beryllium telluride (F-43m, no. 216) / r²SCAN+rVV10 / V/N 22.4 Å³/atom
V<sub>4</sub>Rh<sub>7</sub>Ga<sub>4</sub> (P-43m, no. 215) / DFT (r2SCAN) / V/N 14.2 Å³/atom
LiSiBO<sub>4</sub> (Pc, no. 7) / DFT (PBE) / V/N 9.7 Å³/atom [experiment: LiSiBO4 (I-4): volume = 9.29 Å³/atom (diffraction)]
Rb<sub>2</sub>AgBiI<sub>6</sub> (Fm-3m, no. 225) / hybrid DFT (HSE06) / V/N 44.5 Å³/atom
magnesium orthotellurate (R3, no. 146) / DFT (r2SCAN) / V/N 10.6 Å³/atom
CsRbO (R-3m) / vdW-DF3-opt2 / V/N 29.6 Å³/atom
Ta<sub>2</sub>Be<sub>3</sub>Al (P6<sub>3</sub>/mmc, no. 194) / DFT (r2SCAN) / V/N 12.5 Å³/atom
arsenopyrite-type FeSbS / r²SCAN+rVV10 / V/N 16.3 Å³/atom [experiment: volume = 16.59 Å³/atom (diffraction)]
RbMnCrTe<sub>3</sub> (P3m1, no. 156) / r²SCAN+rVV10 / V/N 28.8 Å³/atom
KBiTi<sub>2</sub>O<sub>6</sub> (I4mm, no. 107) / r²SCAN+rVV10 / V/N 12.6 Å³/atom
Tl<sub>2</sub>Hg<sub>3</sub>S<sub>4</sub> (P3m1, no. 156) / r²SCAN+rVV10 / V/N 26.7 Å³/atom [experiment: Tl2Hg3S4 (C2/c): volume = 25.07 Å³/atom (293 K, diffraction)]
Rh<sub>2</sub>CuZn<sub>4</sub>Sn (R3m, no. 160) / DFT (r2SCAN) / V/N 14.2 Å³/atom